| formula | symmetry | case | theory | result | experimental value |
|---|---|---|---|---|---|
| B1 PbS | - | -1.5% biaxial strain parallel to (001) | PET-OMat-S (machine-learned potential) | lowest optical phonon at the zone centre (negative if imaginary) 36.73 cm⁻¹ | - |
| Cu2HgSiO4 | P-3m1 | - | HSE06 hybrid DFT | largest spin moment on one atom 0.196 μB | - |
| trigonal GeNiPd | P3m1, #156 | +1.6% biaxial strain parallel to (0001), zero out-of-plane strain | MACE-MPA-0 (machine-learned potential) | energy relative to the unstrained cell 7.735 meV/atom; mean in-plane stress, positive in tension 5.157 GPa | - |
| V6CoNi | Pm-3 | +3% uniaxial strain along [001] | DFT (PBEsol) | density of states within about 0.2 eV of the Fermi level 1.066 states/eV per atom; energy relative to the unstrained cell 11.28 meV/atom; uniaxial stress, positive in tension 9.959 GPa | - |
| hexagonal Ag4Bi3Sb | P-6m2, #187 | - | MACE-MPA-0 (machine-learned potential) | volume 25.9 Å³/atom | - |
| rhombohedral Sb16Te3 | R-3m, #166 | +2% biaxial strain parallel to (0001) | DFT-LDA | density of states within about 0.4 eV of the Fermi level 0.227 states/eV per atom | - |
| coloradoite (HgTe) | - | - | WC | shear modulus (Hill average) 13.69 GPa; Young's modulus (Hill average) 37.06 GPa; elastic constant C11 52.21 GPa; elastic constant C12 37.01 GPa; elastic constant C44 20.30 GPa; Poisson's ratio (Hill average) 0.353 | shear modulus = 14.6 GPa (290 K, Hill average from single-crystal stiffnesses), Young's modulus = 39.4 GPa (290 K, Hill average from single-crystal stiffnesses), C11 = 53.86 GPa (single crystal, 290 K, ultrasonic), C12 = 41.5 GPa, C44 = 20.5 GPa (zincblende, 300 K), Poisson's ratio = 0.35 (290 K, Hill average from single-crystal stiffnesses) |
| triclinic CaCo3Cs4F12 | P1, #1 | - | r2SCAN meta-GGA | largest spin moment on one atom 2.760 μB | - |
| NbSi3C2Ge2 | Amm2 | - | DFT (PBEsol) | energy of formation 0.28 eV/atom | - |
| zinc-blende BN | - | -1.6% biaxial strain parallel to (001) | DFT (PBE) | theoretical band gap 4.28 eV | unstrained BN (cubic, F-43m): band gap = 6.36 eV |
| monoclinic As2B4GaN3 | Cm, #8 | - | PET-OMAD-S+D3(BJ) (machine-learned potential) | volume 12.8 Å³/atom | - |
| orthorhombic TiW4 | Fmmm, #69 | +1.6% biaxial strain parallel to (001) | MS2 | density of states within about 0.2 eV of the Fermi level 0.676 states/eV per atom | - |